Calculated properties

Q: What does r²SCAN+rVV10 give for CsSrNpBr6 in Cc, no. 9?
A: The calculated energy gap is 1.92 eV.

Q: What does HSE06 give for Sr2ZnPtO6 in I4/m, no. 87?
A: The calculated energy gap is 0.16 eV.

Q: What does HSE06 give for Eu2MoO4(AsO4) in I-4, no. 82?
A: The calculated energy gap is 0.18 eV.

Q: What does GW (G0W0@r²SCAN) give for stannite CuZn2GaSe4 in I-42m?
A: The calculated energy gap is 1.94 eV.

Q: What does GW (G0W0@HSE06) give for LiNbO3-type PbZnO3?
A: The calculated energy gap is 1.75 eV.

Q: What does GW (G0W0@r²SCAN) give for SrCuSbOSe2 in P2_1/m, no. 11?
A: The calculated energy gap is 1.95 eV.

Experiment gives Sb2Se3 (Pnma) a band gap of 1.15 eV.
Task: estimate the revTPSS result for orthorhombic Sb2Se3 in Pnma.
Answer: calculated energy gap 0.99 eV

Task: estimate the HSE06 result for CsPbFe2Cl8 in P-1, no. 2.
Answer: calculated energy gap 0.43 eV

When CuInSeS (I-42d) is measured, the band gap is 1.25 eV (powder, diffuse reflectance).
Task: estimate the GW (G0W0@HSE06) result for CuInSeS in Cc, no. 9.
Answer: calculated energy gap 1.26 eV

In the lab, PbCrO4 (P21/c) shows a band gap of 2.3 eV.
Q: What does G0W0@r²SCAN, plus r²SCAN's shift by spin-orbit coupling give for crocoite (lead(II) chromate) (r²SCAN-relaxed geometry)?
A: The calculated energy gap is 3.18 eV.

Task: estimate the HSE06 result for Ba3SrRh2O9 in P-3m1.
Answer: calculated energy gap 0.44 eV

Q: What does GW (G0W0@r²SCAN) give for Zr2Ni2InBi in I-42d, no. 122?
A: The calculated energy gap is 0.62 eV.